Simulation summary

Compound, Symmetry, System, Method, Result, lab value
zinc blende SiGe, -, +1.12% shear deformation between [110] and [001], AM05, lowest zone-centre optic mode frequency (negative when imaginary) 410.1 cm^-1, -
CTiO4, Cmmm, -, DFT (PBE), lowest zone-centre optic mode frequency (negative when imaginary) -769.0 cm^-1, -
HfSSe, "P3m1, #156", -3% axial strain in the [0001] direction, MACE-MPA-0+D3(BJ) (machine-learned potential), lowest zone-centre optic mode frequency (negative when imaginary) 129.8 cm^-1, -
AlB2-type ZrB2, P6/mmm, "+3.6% uniaxial strain along [11-20], other dimensions held", DFT (PBE), lowest zone-centre optic mode frequency (negative when imaginary) 416.4 cm^-1, -
TiIr2Al, "P4/mmm, #123", -, RPBE, lowest zone-centre optic mode frequency (negative when imaginary) 88.38 cm^-1, -
InGaAs2, "P3m1, #156", -0.8% equibiaxial strain in (0001), MACE-MPA-0 (machine-learned potential), lowest zone-centre optic mode frequency (negative when imaginary) 37.94 cm^-1, -
CsPd2O3, R-3m, -, MACE-MPA-0 (machine-learned potential), lowest zone-centre optic mode frequency (negative when imaginary) 52.19 cm^-1, -
lutetium oxide, "R3m, #160", -, DFT (PBEsol), lowest zone-centre optic mode frequency (negative when imaginary) 75.90 cm^-1, -
δ1-molybdenum mononitride, -, +0.8% equibiaxial strain in (0001), DFT (PBEsol), lowest zone-centre optic mode frequency (negative when imaginary) 494.7 cm^-1, -
SrSe2, "I4/mcm, #140", lattice parameters set to SrS2 values, DFT (PBEsol), lowest zone-centre optic mode frequency (negative when imaginary) -45.37 cm^-1, -
rhombohedral lanthanum aluminate, "R-3c, #167", +3% axial strain in the [0001] direction, DFT (PBEsol), lowest zone-centre optic mode frequency (negative when imaginary) -72.11 cm^-1; average high-frequency dielectric constant 4.762, "unstrained LaAlO3 (perovskite, R-3c): electronic permittivity 4.51 (single crystal, FTIR reflectivity with factorized TO-LO fit)"
InGaSe2, -, "free-standing 2D crystal, uniaxial strain of +1.6% in the sheet plane, transverse to the shortest primitive vector, no Poisson relaxation", DFT (PBE), lowest zone-centre optic mode frequency (negative when imaginary) 44.17 cm^-1, -
hcp copper, "P63/mmc, #194", "biaxially strained by +1.6% in the (0001) plane, cell otherwise fixed", GFN1-xTB (tight binding), lowest zone-centre optic mode frequency (negative when imaginary) 63.74 cm^-1, -
Al2AsSb, "R3m, #160", -, DFT (PBEsol), lowest zone-centre optic mode frequency (negative when imaginary) 56.35 cm^-1, -
rock salt vanadium carbide, -, "biaxially strained by +2% in the (001) plane, cell otherwise fixed", r2SCAN meta-GGA, lowest zone-centre optic mode frequency (negative when imaginary) 467.3 cm^-1, -
Ta3Ti5Si8, "Pmm2, #25", -, PET-OMat-S (machine-learned potential), lowest zone-centre optic mode frequency (negative when imaginary) 47.33 cm^-1, -
rock-salt SrTe, Fm-3m, -1.2% biaxial strain in the (111) plane, DFT (PBEsol), lowest zone-centre optic mode frequency (negative when imaginary) 121.9 cm^-1; average high-frequency dielectric constant 6.264; mean long-wavelength refractive index 2.503; double refraction (n_e − n_o) 0.006, unstrained SrTe (Fm-3m): refractive index 2.408 (at 589 nm)
Fe2AsO5, "Imma, #74", -, CHGNet 0.3.0 (machine-learned potential), lowest zone-centre optic mode frequency (negative when imaginary) -72.74 cm^-1, -
La2ScAlO6, P4/mmm, at 5 GPa, DFT (PBEsol), lowest zone-centre optic mode frequency (negative when imaginary) -136.5 cm^-1, -
HfZrP2I2, -, free-standing 2D crystal, DFT-LDA, lowest zone-centre optic mode frequency (negative when imaginary) 34.59 cm^-1, -
In2SeS, "R3m, #160", -, PET-OMat-S+D3(BJ) (machine-learned potential), lowest zone-centre optic mode frequency (negative when imaginary) 19.97 cm^-1, -
SnSe2, -, "sheet, +2.4% uniaxial strain in its plane, at right angles to a shortest lattice vector, other dimensions held", PET-OMat-S (machine-learned potential), lowest zone-centre optic mode frequency (negative when imaginary) 102.1 cm^-1, -
GeSi3, R3m, -, PET-OMAD-S (machine-learned potential), lowest zone-centre optic mode frequency (negative when imaginary) 84.78 cm^-1, -
Sc3Ga2AlN6, "Cm, #8", -, SevenNet-l3i5+D3(BJ) (machine-learned potential), lowest zone-centre optic mode frequency (negative when imaginary) 113.4 cm^-1, -